First-principles data

Compound  Symmetry  System  Method  Remark  Result  experiment
Sn2SeTe  R-3m  -  SevenNet-0 (machine-learned potential)  -  Hill shear modulus 18.18 GPa; Young's modulus E in the Hill approximation 46.92 GPa; elastic tensor component C11 60.02 GPa; elastic tensor component C12 17.98 GPa; elastic tensor component C13 32.35 GPa; elastic tensor component C33 50.90 GPa  -
ordered Mg0.5Hg0.5Se  P-6m2, no. 187  -  PBE+D3(BJ)  -  density 5.432 g cm⁻³; average distance from each atom to its closest neighbor 2.623 Å; cell parameter a 4.329 Å; c-axis length 14.43 Å; average Mg-site bond length (3 nearest neighbors) 2.614 Å  -
BiCu3S3  R-3, no. 148  -  DFT-PBEsol  -  volume 18.1 Å³ per atom  BiCu3S3 (P212121): volume = 19.26 Å³/atom (diffraction)
ordered Sc0.75In0.25N  R-3m, no. 166  uniaxially strained by +3.6% along [1-100]  DFT-PBEsol  -  calculated E_g 0.57 eV  -
YAlO3  R-3c, no. 167  initial space group R-3c  DFT-PBE  -  volume 10.4 Å³ per atom  YAlO3 (P63/mmc): volume = 12.34 Å³/atom (diffraction)
La3TiAl2O9  P4/mmm, no. 123  -  LAK  doubtful  largest atomic spin magnetic moment 0.658 μB  -
Ti5Al2C3  R-3m  -1% biaxial strain in the (0001) plane  DFT-PBE  -  strain perpendicular to the (0001) plane 0.457 %  -
Ba2TiSnO6  P4/mmm, no. 123  5 GPa  DFT (LDA)  -  volume 12.7 Å³ per atom  -
Ba2OI2  Cmmm, no. 65  uniaxially strained by +2% along [010]  HSE06@PBE  -  calculated minimum direct band gap 3.564 eV  -
HfC  Fm-3m, no. 225  lattice parameters set to TiC values  DFT-PBE  without LO-TO splitting  highest-frequency Γ mode without LO–TO splitting 606 cm-1  -
LaYSc2O6  Pm  at 1.5 GPa  SevenNet-l3i5 (machine-learned potential)  -  volume 13.8 Å³ per atom  -
AuCu5Sn6  P-3m1, no. 164  -  AM05  -  volume 18.9 Å³ per atom  -
cubic perovskite SrNbO3  Pm-3m, no. 221  -  DFT-PBEsol  -  Hill shear modulus 85.71 GPa; Young's modulus E in the Hill approximation 223.5 GPa; elastic tensor component C11 376.6 GPa; elastic tensor component C12 96.45 GPa; elastic tensor component C44 61.01 GPa; ν (Hill average) 0.304  -
beta-quartz GeO2  P6_222, no. 180  -  rev-vdW-DF2  doubtful  hole conductivity effective mass (directional harmonic mean) 3.460 m_0  -
Zn4Ta2O9  P-3c1, no. 165  -  DFT (LDA)  -  calculated E_g 2.90 eV  -
Nb2SiS  Imm2, no. 44  -  DFT-PBEsol  doubtful  D(E) averaged from about 0.2 eV below to about 0.2 eV above E_F 0.189 states/eV per atom  -
bayerite (H3AlO3)  -  (100) plane strained biaxially by -3%  PBE+D3(BJ)  -  cell parameter a 4.760 Å; lattice constant b 8.399 Å; c-axis length 4.912 Å; density 2.723 g cm⁻³; average distance from each atom to its closest neighbor 1.110 Å; minimum first-shell distance around O 0.981 Å  unstrained H3AlO3 (gibbsite, P21/c): density = 2.4 g/cm³ (average for mineral)
Ti2NbN3  Cmmm, no. 65  -  MACE-MPA-0 (machine-learned potential)  -  v_t (polycrystal) 4.550 km s⁻¹; Debye characteristic temperature from elastic data 700.7 K  -
SbInSe2Te  R3m, no. 160  -  PET-OMAD-S+D3(BJ) (machine-learned potential)  -  Hill shear modulus 16.89 GPa; Young's modulus E in the Hill approximation 45.55 GPa; elastic tensor component C11 78.95 GPa; elastic tensor component C12 38.39 GPa; elastic tensor component C13 40.96 GPa; elastic tensor component C33 58.17 GPa  -
Li2O3  Pn-3m, no. 224  -  DFT (LDA)  -  calculated E_g 0.00 eV  -
TiFe  Pm-3m  +3.6% biaxial strain in the (001) plane  PET-OMat-S (machine-learned potential)  -  volume 13.6 Å³ per atom  unstrained TiFe (Pm-3m): volume = 13.18 Å³/atom (diffraction)
HgClI  P-4m2, no. 115  -  HSE06@PBE  -  calculated E_g 1.67 eV  -
NbRu2Al  P4/mmm, no. 123  -  DFT-r2SCAN  doubtful: it includes the strain energy of another functional's geometry  formation energy from the elements -0.63 eV per atom  -
HfNbTi2O8  Pmmm, no. 47  -  DFT-PBEsol  -  formation energy from the elements -3.13 eV per atom  -